DFT results

- Co4MoNb5 in P4/mmm, tetragonal, biaxially strained by -1% in the (001) plane: PET-OMat-S (machine-learned potential) (remark: doubtful: it relaxed to a cell whose proportions differ from the given one's by over 8%) volume 15.1 Å³/atom
- Ag5ZrMg4 in P4/mmm, tetragonal, biaxially strained by -0.5% in the (110) plane: DFT-r2SCAN volume 18.2 Å³/atom
- MgSr2H6 in P-3m1, trigonal: mBEEF volume 12.6 Å³/atom
- Ta3NbW2C3 in P3m1, P3m1 order with 12% unlike pairs: DFT-PBEsol bulk modulus 284 GPa
- mercury(I) iodide (HgI) in F-43m, cubic, under 0.5 GPa: r2SCAN+D3(BJ) density of states within about 0.2 eV of the Fermi level 0.796 states/eV per atom, mean Fermi velocity 3.706 10⁵ m/s, enthalpy relative to the I4/mmm structure 437.3 meV/atom
- gallium niobate (GaNbO4) in P1, triclinic, P1-type order, 59% pairs of dissimilar atoms: DFT-HSE06 calculated band gap 3.79 eV
- Cr4CP3 in C2, monoclinic, under 4 GPa: MS-B86bl density of states within about 0.4 eV of the Fermi level 0.589 states/eV per atom
- InAl2As3 in Imm2, +2% uniaxial strain along [001]: DFT-r2SCAN volume 24.7 Å³/atom
- Ca4Sb2S in I4/mmm, tetragonal: DFT-HSE06 mean electron effective mass 0.31 m_e
- CrBiS2 in C2/m: r2SCAN+rVV10 calculated band gap 0.00 eV
- Cr3Al2Ga2 in Cmmm: MVS density of states within about 0.2 eV of the Fermi level 0.488 states/eV per atom, spin polarisation near the Fermi level 10.69 %, largest spin moment on one atom 3.309 μB
- HfZr5C6 in C2/m: DFT-r2SCAN volume 13.0 Å³/atom
- Ca4N2HBr in R-3m, rhombohedral: DFT-r2SCAN formation energy -1.32 eV/atom
- InCu7 in Fm-3m, cubic: DFT-r2SCAN density of states within about 0.2 eV of the Fermi level 0.235 states/eV per atom
- Au3PS4 in P-43m, cubic: DFT (LDA) density of states within about 0.2 eV of the Fermi level 0.166 states/eV per atom
- Ga5AlIn2P6As2 in Pm, monoclinic: PET-MAD-S 1.6 (machine-learned potential) formation energy -0.46 eV/atom
- Fe2Y4In3 in P2/m, monoclinic: DFT-r2SCAN mean distance from the In site to its first shell of neighbours 3.422 Å
- magnesium germanium arsenide (MgGeAs2) in I-42d, tetragonal: DFT-r2SCAN density 4.156 g/cm³, mean distance to the nearest neighbour 2.482 Å, lattice constant a 5.959 Å, lattice constant c 11.11 Å, mean distance from the Mg site to its 4 nearest neighbours 2.613 Å
- 1T-niobium disulphide: OFR2 calculated band gap 0.00 eV; vs measured: NbS2 (P63/mmc): band gap = 0 eV (a metal, no gap)
- CaSrSb4O8 in Cm, monoclinic: rev-vdW-DF2 onset of strong absorption (10 per μm) 3.142 eV, reflectance at 589 nm 16.87 %, refractive index at 589 nm 2.394, extinction coefficient at 589 nm 0.000, refractive index at 193 nm 1.882, extinction coefficient at 193 nm 1.080
- In4P2AsSb in P3m1: optPBE-vdW shear modulus (Hill average) 22.10 GPa, Young's modulus (Hill average) 57.29 GPa, elastic constant C11 77.47 GPa, elastic constant C12 36.29 GPa, elastic constant C13 24.97 GPa, elastic constant C33 94.65 GPa
- VMnFeGa in F-43m, +3.6% uniaxial strain along [111]: DFT-PBEsol volume 11.7 Å³/atom
- CuAg2FrSe2 in C2/m, monoclinic: DFT-PBEsol transverse speed of sound in a polycrystal 1.172 km/s, elastic Debye temperature 122.3 K
- Bi2Sc2TeSe in P4mm, tetragonal, biaxially strained by +2% in the (100) plane: HSE03 volume 26.5 Å³/atom